Simulation summary

crystal; space group; case; method; remark; result; observed
La1 Y2(11-20) surface; P-6m2; 3.6 Å film; PBEsol; -; density of states within about 0.2 eV of the Fermi level 2.612 states/eV per atom; -
Hf2 Si1 Sn1(010) surface; P21/m; 7.8 Å film; PBE; -; density of states within about 0.2 eV of the Fermi level 0.531 states/eV per atom; -
fluorite-type Al2Cu; Fm-3m; -; r2SCAN; -; "density of states within about 0.2 eV of the Fermi level 0.271 states/eV per atom; mean Fermi velocity 11.82 10⁵ m/s"; -
Fe3 Ni1; -; (111) slab, about 8 Å thick; PBEsol; -; "density of states within about 0.2 eV of the Fermi level 1.257 states/eV per atom; spin polarisation near the Fermi level -34.77 %; largest spin moment on one atom 2.632 μB"; -
Ni4 Pt3(100) surface; C2/m; 5.3 Å film; r2SCAN; -; "density of states within about 0.2 eV of the Fermi level 1.009 states/eV per atom; spin polarisation near the Fermi level -58.34 %; largest spin moment on one atom 1.067 μB"; -
fcc Co; -; -; PBEsol; -; "density of states within about 0.2 eV of the Fermi level 1.140 states/eV per atom; mean Fermi velocity 3.758 10⁵ m/s; spin polarisation near the Fermi level -73.02 %; largest spin moment on one atom 1.669 μB"; Co (cubic close-packed (fcc), nanocrystalline, Fm-3m): ordered moment = 1.8 μB (film, 21.6 nm, for Co, 300 K, SQUID magnetometry)
Cu2 Ti1; -; (001) slab, about 9 Å thick (on the ordered crystal's own axes); r2SCAN; -; density of states within about 0.2 eV of the Fermi level 0.622 states/eV per atom; -
Zr; Fm-3m; (001) surface, 4.5 Å film; WC; -; density of states within about 0.2 eV of the Fermi level 1.399 states/eV per atom; -
B4 Co1 Mn1(110) surface; Pmm2; 4.7 Å film; PBEsol; doubtful; density of states within about 0.2 eV of the Fermi level 0.557 states/eV per atom; -
Mn1 N2 V1(11-20) surface; R-3m; 4.3 Å film; PBE; -; "density of states within about 0.2 eV of the Fermi level 0.610 states/eV per atom; spin polarisation near the Fermi level 2.14 %"; -
La3 Sc1(100) surface; Imm2; 7.2 Å film; AM05; -; density of states within about 0.2 eV of the Fermi level 1.646 states/eV per atom; -
Ge1 Si1 W1; -; (100) slab, about 8 Å thick; r2SCAN; -; density of states within about 0.2 eV of the Fermi level 0.520 states/eV per atom; -
Mo1 Nb1 Se4; Cm; 2D sheet, 1 layer; LDA; -; density of states within about 0.2 eV of the Fermi level 0.639 states/eV per atom; -
PtHgSn; F-43m; (110) surface, 11.3 Å film; PBEsol; -; density of states within about 0.2 eV of the Fermi level 0.507 states/eV per atom; -
Nb1 S4 Sn1; C2/m; 2D sheet, 1 layer; optB88-vdW; -; density of states within about 0.2 eV of the Fermi level 0.458 states/eV per atom; -
Si6 V1 W2; Immm; -; PBEsol; -; density of states within about 0.2 eV of the Fermi level 0.304 states/eV per atom; -
Ni3Sn; Pmmn; (100) surface, 10.5 Å film; r2SCAN; doubtful; density of states within about 0.2 eV of the Fermi level 0.889 states/eV per atom; -
Hf1 Se2 Ta1 Te2; Pm; 2D sheet, 1 layer; rev-vdW-DF2; -; density of states within about 0.2 eV of the Fermi level 0.507 states/eV per atom; -
Au1 Zr2(100) surface; I4/mmm; 9.9 Å film; PBE; -; density of states within about 0.2 eV of the Fermi level 1.006 states/eV per atom; -
Co1 Rh1(001) surface; C2/m; 11.8 Å film; PBEsol; -; "density of states within about 0.2 eV of the Fermi level 1.402 states/eV per atom; spin polarisation near the Fermi level -18.06 %; largest spin moment on one atom 1.899 μB"; -
Co1 Ir1 Ru1(100) surface; Imm2; 4.0 Å film; PBE; -; "density of states within about 0.2 eV of the Fermi level 1.616 states/eV per atom; spin polarisation near the Fermi level -16.02 %; largest spin moment on one atom 1.699 μB"; -
Al2 Cu1 Ni1 Pt1(11-20) surface; P3m1; 4.1 Å film; PBE; -; density of states within about 0.2 eV of the Fermi level 0.492 states/eV per atom; -
Ge1 Ni1(010) surface; Pmmn; 5.0 Å film; PBE; -; density of states within about 0.2 eV of the Fermi level 0.435 states/eV per atom; -
Mo2 Nb1 S3 Se3; Cm; 2D sheet, 2 layers; PBE+D3(BJ); -; density of states within about 0.2 eV of the Fermi level 0.439 states/eV per atom; -
C49 HfGe2(001) surface; -; 5.6 Å film; PBE; -; density of states within about 0.2 eV of the Fermi level 0.473 states/eV per atom; -
rutile WO2; P42/mnm; (100) surface, 7.4 Å film; BLYP; -; density of states within about 0.2 eV of the Fermi level 0.395 states/eV per atom; -
Co1 Fe1 Ni1(100) surface; Imm2; 3.7 Å film; PBE; -; "density of states within about 0.2 eV of the Fermi level 1.340 states/eV per atom; largest spin moment on one atom 2.919 μB"; -
P2 W1(100) surface; C2/m; 14.8 Å film; PBE; -; density of states within about 0.2 eV of the Fermi level 0.419 states/eV per atom; -
Ag1 Al2 Pd1; Fm-3m; -; r2SCAN; -; "density of states within about 0.2 eV of the Fermi level 0.197 states/eV per atom; mean Fermi velocity 13.17 10⁵ m/s"; -
Bi1 Ga1(100) surface; P4/nmm; 4.7 Å film; PBE; -; density of states within about 0.2 eV of the Fermi level 0.287 states/eV per atom; -
Si2 Ta1(001) surface; I4/mmm; 8.2 Å film; PBE; -; density of states within about 0.2 eV of the Fermi level 0.385 states/eV per atom; -
As2 Cd2 Eu1(0001) surface; P-3m1; 21.8 Å film; PBE; doubtful; "density of states within about 0.2 eV of the Fermi level 0.334 states/eV per atom; spin polarisation near the Fermi level 87.74 %"; -